compound	symmetry	system	lab value	theory	remark	result
Nb$_{3}$O$_{8}$Ti	Cmmm	-	-	DFT-PBEsol	-	average volume per atom 11.4 Å³/atom
Mo$_{3}$S$_{7}$SeV	Cm	-	-	PBE+D3(BJ)	-	formation energy from the elements -0.96 eV per atom
Y3Sc2AlN6	Cm	-	-	DFT-PBEsol	-	formation energy from the elements -1.73 eV per atom
CdMnS2	Cm	-	Mn0.5Cd0.5S (alloy): optical gap = 2.24 eV (powder, direct-gap plot, (αhν)^2, diffuse reflectance Tauc plot)	DFT (LDA)	-	calculated E$_{gap}$ 1.08 eV
Br$_{2}$Ge$_{3}$I$_{4}$	P$\bar{3}$m1	-	-	optB88-vdW	-	lowest optical phonon frequency at Γ (imaginary shown as negative) -26.95 1/cm
Sc6SSe4Te4	-	sheet	-	LAK	doubtful: it includes the strain energy of another functional's geometry	formation energy from the elements -1.53 eV per atom
AlBPSb	Pmm2	-	-	PET-OMat-S (machine-learned potential)	-	average volume per atom 19.4 Å³/atom
MgSiN2	P3m1	-	-	DFT-PBEsol	-	formation energy from the elements -0.96 eV per atom
OPb	-	two-dimensional crystal	-	TPSS	-	ionization energy 4.53 eV
CLYC (Cl$_{6}$Cs$_{2}$LiY)	-	-	band gap = 7.5 eV (estimate from optical spectroscopy)	DFT-r2SCAN	-	calculated lowest direct band-gap energy E$_{dir}$ 5.489 eV
ordered In$_{0.5}$Ga$_{0.5}$S	P$\bar{6}$m2	-	-	vdW-DF-cx	-	lowest optical phonon frequency at Γ (imaginary shown as negative) 19.20 1/cm
2H-SZn	-	started as wurtzite	density = 4.09 g/cm³ (wurtzite 2H, X-ray density), a = 3.82, c = 6.25 Å (wurtzite)	DFT-PBE	-	ρ 4.005 g cm⁻³; average nearest-neighbour interatomic distance 2.357 Å; unit-cell edge length a 3.846 Å; c lattice constant 6.307 Å; shortest interatomic distance involving Zn 2.357 Å
Br$_{6}$K$_{2}$ScTl	Fm$\bar{3}$m	at 8 GPa	-	DFT-PBEsol	-	unit-cell edge length a 10.53 Å; ρ 4.585 g cm⁻³; average nearest-neighbour interatomic distance 2.768 Å
MnFePtCo5	Pmmm	+2% uniaxial strain along [010]	-	DFT-PBE	-	distance from platinum to the furthest atom in its first coordination sphere 2.616 Å; avg. transverse strain ε$_{T}$ -0.648 %
Hf2Zr3O10	R-3m	at 10 GPa	-	DFT-PBE	-	m$_{h}$* (harmonic average over directions) 0.723 m_0
Nb$_{2}$ReWZr$_{2}$	C2/m	-	-	PBE+rVV10L	doubtful: it includes the strain energy of another functional's geometry	formation energy from the elements -0.17 eV per atom
cubic perovskite CsF$_{3}$Mg	-	-	-	PBE+U	-	calculated lowest direct band-gap energy E$_{dir}$ 6.699 eV
BaO$_{6}$SrTi$_{2}$	Cm	+5.4% shear strain between [100] and [010]	-	rigid-ion Morse (force field)	doubtful	strain energy 6.169 meV/atom; σ$_{shear}$ 2.963 GPa
GeSi$_{3}$TaTi$_{3}$	Pm	-	-	DFT-PBEsol	-	formation energy from the elements -0.51 eV per atom
TiNbRu4Al2	P4/mmm	-	-	PET-OMAD-S (machine-learned potential)	-	average volume per atom 14.0 Å³/atom
ordered NbSe$_{1.5}$Te$_{0.5}$	P3m1	-	-	DFT (LDA)	doubtful: it includes the strain energy of another functional's geometry	formation energy from the elements -0.77 eV per atom
CdZnSSe	P3m1	-2.25% biaxial strain in the (0001) plane	-	Stillinger-Weber (force field)	-	strain energy 10.10 meV/atom; mean biaxial stress (tension positive) -3.091 GPa
Al$_{2}$NP	P$\bar{4}$m2	on the lattice of Ga2NP	-	RPBE	without LO-TO splitting	highest-frequency Γ mode without LO–TO splitting 450 1/cm
theta-Al$_{2}$O$_{3}$	-	-1.6% biaxial strain in the (001) plane	-	rigid-ion Morse (force field)	-	strain energy 4.201 meV/atom; mean biaxial stress (tension positive) -4.428 GPa
3R-MoS$_{2}$	-	at 0.5 GPa	-	HSE06@PBE	-	calculated lowest direct band-gap energy E$_{dir}$ 2.446 eV
wurtzite GaAs	P63mc	+6.75% shear strain between [11-20] and [1-100]	-	GFN1-xTB (tight binding)	-	strain energy 10.38 meV/atom; σ$_{shear}$ 2.053 GPa
I$_{2}$Te	P4$_{2}$/mnm	at 2 GPa	-	SevenNet-0+D3(BJ) (machine-learned potential)	-	average volume per atom 37.7 Å³/atom
SrAuBi	P63/mmc	-	-	DFT-PBEsol	-	formation energy from the elements -0.74 eV per atom
Ga$_{2}$InO$_{6}$Sc	R3	-	-	PW91	doubtful	m$_{h}$* (harmonic average over directions) 1.981 m_0
HfO$_{6}$Pb$_{2}$Zr	Fm$\bar{3}$m	-	-	GW (G0W0@PBE)	-	calculated lowest direct band-gap energy E$_{dir}$ 2.496 eV
Zn2SSe	P3m1	-1.5% uniaxial strain along [0001]	-	DFT-PBE	-	strain energy 1.940 meV/atom; axial stress under uniaxial loading (tensile positive) -1.642 GPa
AlCoNbRu	P4mm	-2.4% biaxial strain in the (001) plane, other dimensions held	-	DFT-PBEsol	-	average nearest-neighbour interatomic distance 2.533 Å; minimum first-shell distance around Co 2.510 Å